Computed values

Ga2Al2N3As [P3m1, no. 156], -2.4% uniaxial strain parallel to [0001]; r²SCAN; lattice constant a 3.352 Å; lattice constant c 10.91 Å; density 4.856 g/cm³; mean distance to the nearest neighbour 1.957 Å; shortest distance from As to its first shell of neighbours 2.279 Å; longest distance from As to its first shell of neighbours 2.407 Å
Co3CuTi2 [P3m1], at 4.5 GPa; GGA-PBEsol; lattice constant a 2.561 Å; lattice constant c 12.48 Å; density 7.868 g/cm³; mean distance to the nearest neighbour 2.476 Å; mean distance from the Ti site to its 12 nearest neighbours 2.584 Å
In4MgLiSr6 [C2/m, no. 12], -1.5% uniaxial strain parallel to [100]; r²SCAN; lattice constant a 11.44 Å; lattice constant b 8.162 Å; lattice constant c 9.206 Å; density 4.129 g/cm³; mean distance to the nearest neighbour 3.489 Å; shortest distance from In to its first shell of neighbours 3.462 Å
double perovskite WCa3O6, at 3 GPa; HSE; lattice constant a 5.503 Å; lattice constant b 5.786 Å; lattice constant c 9.646 Å; density 5.250 g/cm³; mean distance to the nearest neighbour 2.028 Å; shortest distance from O to its first shell of neighbours 1.907 Å; vs measured: WCa3O6 (P21/c): a = 5.54, b = 5.79 Å (powder XRD, on the paper's own axes)
Cu2GaAlS4 [I-4]; r²SCAN; lattice constant a 5.308 Å; lattice constant c 10.48 Å; density 3.959 g/cm³; mean distance to the nearest neighbour 2.276 Å
Sn5S2SeTe2 [R-3m, no. 166], -0.8% (0001) biaxial strain; r²SCAN; lattice constant a 4.270 Å; lattice constant c 52.78 Å; density 5.930 g/cm³; mean distance to the nearest neighbour 2.996 Å; shortest distance from Sn to its first shell of neighbours 2.928 Å; longest distance from Sn to its first shell of neighbours 3.144 Å
HfTeSe4 [P2/m]; r2SCAN+rVV10; lattice constant a 6.167 Å; lattice constant b 3.837 Å; lattice constant c 6.791 Å; density 6.428 g/cm³; mean distance to the nearest neighbour 2.699 Å; β of the conventional cell 90.75 °
Sc2Y2O [P4/mmm, no. 123], at 8 GPa; GGA-PBEsol; lattice constant a 4.761 Å; lattice constant c 4.190 Å; density 4.961 g/cm³; mean distance to the nearest neighbour 2.424 Å